- hexagonal MgAuGa [P-62m], -1% equibiaxial strain in (11-20): r²SCAN density of states within about 0.2 eV of the Fermi level 0.270 states/eV per atom, energy relative to the unstrained cell 1.595 meV/atom, mean in-plane stress, positive in tension -1.333 GPa
- orthorhombic Ta2O5 [Pmmn]: PBE volume 13.9 Å³ per atom [lab value: Ta2O5 (Pmmm): volume 12.73 Å³/atom (diffraction)]
- hexagonal La2O3 [P-3m1], +1.5% biaxial strain in the (10-10) plane: r²SCAN+D4 (remark: doubtful) mean electron mass 1.34 electron masses
- chalcopyrite InGaP2 [I-42d], +3% biaxial strain in the (001) plane: PBEsol strain normal to the (001) plane -3.172 %
- YScGaN3 [C2/m], on the lattice of YScAlN3: optB88-vdW hole mass (harmonic mean over directions) 0.451 m_e
- cubic CdZnGa4O8 [F-43m]: rSCAN calculated smallest direct gap 2.628 eV
- rhombohedral AuBiSSe [R3m]: PBE+D3(BJ) (remark: doubtful) density 7.959 g/cm³, lattice constant a 4.214 Å, lattice constant c 21.04 Å
- zinc-blende GaAs: GFN1-xTB (tight binding) (remark: without LO-TO splitting) top optical phonon 213 cm⁻¹ [lab value: highest zone-centre phonon 269.1 cm⁻¹ (polycrystal, 295 K, micro-Raman)]
- BaCaSb4 [Pm], -0.8% biaxial strain in the (001) plane: PBEsol volume 30.4 Å³ per atom
- Pb2ZrSnSe6 [Cm]: PBE (remark: doubtful: it relaxed to a cell whose proportions differ from the given one's by over 8%) energy of formation -0.61 eV per atom
- rhombohedral HfSnO4 [R-3m]: PBEsol volume 10.8 Å³ per atom
- orthorhombic ZrTiO4 [Pmn21], +2.25% [100]/[010] shear strain: PBE calculated smallest direct gap 3.449 eV [lab value: unstrained ZrTiO4 (alloy, Pbcn): band gap 3.65 eV (diffuse reflectance at room temperature)]
- trigonal ZnSiN2 [P3m1], P = 5 GPa: PBE0@PBE calculated smallest direct gap 3.138 eV
- monoclinic RuIrGeSi [P21]: BLYP volume 16.0 Å³ per atom
- Li2O [Fm-3m], +1.6% biaxial strain in the (111) plane, other dimensions held: HSE06@PBE calculated band gap 6.58 eV [lab value: unstrained Li2O (Fm-3m): band gap 8.0 eV (single crystal)]
- tetragonal CoNiCu [I4mm]: PBEsol longitudinal speed of sound in a polycrystal 5.922 km/s, transverse speed of sound in a polycrystal 3.149 km/s, elastic Debye temperature 475.3 K
- trigonal Li2Ga2SSe3 [P3m1]: PBE+D3(BJ) lowest optical phonon at the zone centre (negative if imaginary) -119.4 cm⁻¹
- BaPdF4 [I4/mcm], -1.5% biaxial strain in the (110) plane: PBE volume 17.8 Å³ per atom
- hexagonal WMoSe4 [P-6m2], +3% equibiaxial strain in (0001): PET-MAD-S 1.6+D3(BJ) (machine-learned potential) (remark: without LO-TO splitting) top optical phonon 342 cm⁻¹
- cubic Laves phase HfZn2: LDA density of states at the Fermi level 1.460 states/eV per atom
- rhombohedral CdZnGe2O6 [R3], at the lattice parameters of CdZnSn2O6: PBEsol mean distance to the nearest neighbour 1.982 Å, mean distance from the Ge site to its 6 nearest neighbours 1.993 Å
- Cd2HgS3 [I-4m2], +2% biaxial strain in the (001) plane, other dimensions held: r²SCAN energy relative to the unstrained cell 7.046 meV/atom, mean in-plane stress, positive in tension 2.318 GPa
- monoclinic GeSi5N8 [Pm], under uniaxial strain of +3% in the [010] direction, other dimensions fixed: PBE energy relative to the unstrained cell 14.20 meV/atom, uniaxial stress, positive in tension 13.53 GPa
- cubic Ba2TiPbO6 [Fm-3m]: PBEsol volume 14.1 Å³ per atom
- tetragonal Be2RuPt [P4/mmm]: PBEsol (remark: without LO-TO splitting) top optical phonon 502 cm⁻¹
- hexagonal HfWN2 [P-6]: MS2 density of states within about 0.4 eV of the Fermi level 0.126 states/eV per atom
- tetragonal Cs2LiBiBr6 [P4/mmm]: PBEsol volume 35.8 Å³ per atom
- ReO3-type WO3: r²SCAN bulk modulus 258 GPa [lab value: WO3 (P21/c): bulk modulus 27 GPa]
- monoclinic Mg4S3Te [Pm], +2.25% [010] uniaxial strain: PBEsol volume 24.9 Å³ per atom
- rhombohedral LiNO3 [R-3c]: PBE (remark: doubtful) hole mass (harmonic mean over directions) 3.842 m_e
- hexagonal Cu3Pb [P-6m2], at the lattice parameters of Cu3Ge: PBEsol+D3 density of states within about 0.2 eV of the Fermi level 0.288 states/eV per atom, mean Fermi velocity 9.873 10⁵ m/s
- Pb2F2ClBr [P4mm], -3% uniaxial strain along [100]: r²SCAN (remark: doubtful) hole mass (harmonic mean over directions) 1.737 m_e